Compound & Symmetry & Case & Method & Remark & Result & expt. \\
\hline
Cd2SiGeO6 & R-3, rhombohedral & - & PBE+rVV10L & - & electron effective mass m* 0.23 m_0 & - \\
ordered Sn0.1Ge0.9 & Imm2, orthorhombic & - & PBE+D3 & without LO-TO splitting & top zone-centre optical mode 267 1/cm & - \\
ZrZn3 & P63/mmc, hexagonal & - & r2SCAN meta-GGA & - & theoretical band gap 0.00 eV & - \\
K2Zn3N2Te & P6/mmm, hexagonal & - & MACE-MPA-0 (machine-learned potential) & - & frequency of the lowest Γ-point optical mode (negative values denote imaginary frequencies) -49.33 1/cm & - \\
zinc-blende cadmium selenide & F-43m, cubic & on the lattice of HgSe & DFT (PBE) & - & bulk modulus 39 GPa & unstrained CdSe (wurtzite, P63mc): bulk modulus 53 GPa \\
iron antimonate & F222, orthorhombic & - & PBE+U & - & magnetization M 0.00 μB/atom & - \\
diamond cubic silicon & - & - & r2SCAN meta-GGA & - & atomic volume 20.2 Å³ per atom & volume 20.02 Å³/atom (diffraction) \\
ordered PtS0.5Te0.5 & - & two-dimensional structure, +0.5% uniaxial strain along a shortest lattice vector & DFT-LDA & - & DOS within ~0.2 eV of EF 0.552 states/eV per atom; strain energy per atom 0.092 meV/atom; uniaxial membrane stress (negative in compression) 0.224 N/m & - \\
SrCoOS & Pmmm, orthorhombic & - & DFT (PBE) & - & DOS within ~0.2 eV of EF 0.669 states/eV per atom; mean carrier speed at the Fermi energy 3.276 10⁵ m/s & - \\
Fe2PtPdNi4 & Pmmm & +2% biaxial strain in the (001) plane & PET-OMat-S (machine-learned potential) & - & atomic volume 12.5 Å³ per atom & - \\
ordered Sn0.25Ge0.75 & P-4m2, tetragonal & +2% uniaxial strain along [110], other dimensions held & r2SCAN meta-GGA & - & DOS within ~0.2 eV of EF 0.031 states/eV per atom & - \\
manganese & Im-3m, cubic & - & RPBE & not the ground state; doubtful: the cell isn't fully relaxed & c44 146.0 GPa; largest atomic spin magnetic moment 0.000 Bohr magnetons; Poisson's ratio νH in the Hill approximation 0.408 & Mn (α, complex cubic, I-43m): Poisson's ratio 0.24; Mn (γ): ordered moment 2.4 μB (for Mn, antiferromagnetic) \\
MgZnSn2O6 & Pm & +1% uniaxial strain along [010] & HSE06@PBE & - & theoretical band gap 2.10 eV & - \\
spinel zinc ferrite & - & spins alternating (001) planes & DFT (PBEsol) & - & atomic volume 9.5 Å³ per atom & ZnFe2O4 (Fd-3m): volume 10.74 Å³/atom (diffraction) \\
TaWO4 & Cmmm & - & DFT (PBE) & - & density ρ 10.21 g/cm^3; mean NN distance 2.009 Å; lattice parameter a 7.053 Å; b-axis length 7.096 Å; lattice constant c 2.786 Å; average distance from the Ta site to its 6 nearest neighbors 2.059 Å & - \\
4H-zinc sulfide & - & +0.75% biaxial strain in the (0001) plane & DFT (PBEsol) & - & frequency of the lowest Γ-point optical mode (negative values denote imaginary frequencies) 55.29 1/cm; relative permittivity εr (electronic contribution, averaged over directions) 6.034; directionally averaged long-wavelength refractive index 2.456; birefringence Δn (ne − no) -0.001 & unstrained ZnS (F-43m): electronic permittivity 5.13; unstrained ZnS (wurtzite, P63mc): size of the birefringence 0.004 (single crystal, at 1400 nm); unstrained ZnS (zincblende, F-43m): refractive index 2.25 (at 10600 nm) \\